Computed values

1. Co9Te16 (P2/m): r²SCAN formation energy from the elements -0.14 eV/atom
2. CsTc(O2)2NCl (P212121): r²SCAN formation energy from the elements -0.82 eV/atom
3. Sr2Pt4Ga3Bi (P-4m2): r²SCAN formation energy from the elements -0.83 eV/atom
4. BaNiCuSi (P63mc): r²SCAN formation energy from the elements -0.37 eV/atom
5. (HCl)(Cl2) (P-1): r2SCAN+rVV10 formation energy from the elements -0.41 eV/atom
6. Sr5Si3 (I4/mcm): r²SCAN formation energy from the elements -0.48 eV/atom; vs experiment: formation enthalpy = -350 kJ/mol (powder, 298 K, Knudsen effusion mass spectrometry and weight loss)
7. Na4FeSbO6 (C2): r2SCAN+U formation energy from the elements -1.89 eV/atom
8. ordered In0.5Al0.5WO4 (P-3m1): r2SCAN+U formation energy from the elements -2.26 eV/atom
9. Cu3SbS3 (P21/c): r²SCAN formation energy from the elements -0.27 eV/atom; vs experiment: formation enthalpy = -189.3 kJ/mol (powder, 298 K, EMF with solid electrolyte)
10. KBiSnS3 (P21/m): r2SCAN+rVV10 formation energy from the elements -0.77 eV/atom
11. TlAgFe2Br8 (C2/m): r2SCAN+U+rVV10 formation energy from the elements -0.65 eV/atom
12. Sr2Sb2S5 (P21/c): r2SCAN+rVV10 formation energy from the elements -1.31 eV/atom
13. YPtGa3 (I4mm): r²SCAN formation energy from the elements -0.83 eV/atom
14. Ba2Pd4AuGe3 (P-4m2): r²SCAN formation energy from the elements -0.63 eV/atom
15. Ba3Pd3Zn8 (Immm): r²SCAN formation energy from the elements -0.37 eV/atom
16. Y2PtAl8 (P4/mmm): r²SCAN formation energy from the elements -0.59 eV/atom
17. Hf3CrAl3Ge2 (P-62m): r²SCAN formation energy from the elements -0.44 eV/atom
18. MnCrSnCl6 (Cc): r2SCAN+U+rVV10 formation energy from the elements -1.35 eV/atom
19. C22H10Br2F4 (P-1): r2SCAN+rVV10 formation energy from the elements -0.17 eV/atom
20. VRhPd2 (Pmmn): r²SCAN formation energy from the elements -0.27 eV/atom
21. C13H9NO2 (P21): r2SCAN+rVV10 formation energy from the elements -0.11 eV/atom
22. Rb2Cr2NpS6 (C2/m): r²SCAN formation energy from the elements -1.46 eV/atom
23. Mg6ZnSb (Amm2): r²SCAN formation energy from the elements -0.05 eV/atom
24. MoMn2P (Cmcm): r²SCAN formation energy from the elements -0.39 eV/atom
25. YIr2Al10 (Cmcm): r²SCAN formation energy from the elements -0.62 eV/atom
26. EuMnOsP2 (I-4m2): r²SCAN formation energy from the elements -0.85 eV/atom
27. C16H20Cl2FeMnN6O2 (P-1): r2SCAN+rVV10 formation energy from the elements -0.22 eV/atom
28. Ta2NiRuSn2 (I-42d): r²SCAN formation energy from the elements -0.28 eV/atom
29. Y8Pt3PTe4 (R-3m): r2SCAN+rVV10 formation energy from the elements -1.48 eV/atom
30. V5Al2 (C2/m): r²SCAN formation energy from the elements -0.20 eV/atom
31. BeCN2 (Cm): r2SCAN+rVV10 formation energy from the elements -0.53 eV/atom
32. Cs2Sb4O11 (C2/m): r²SCAN formation energy from the elements -1.69 eV/atom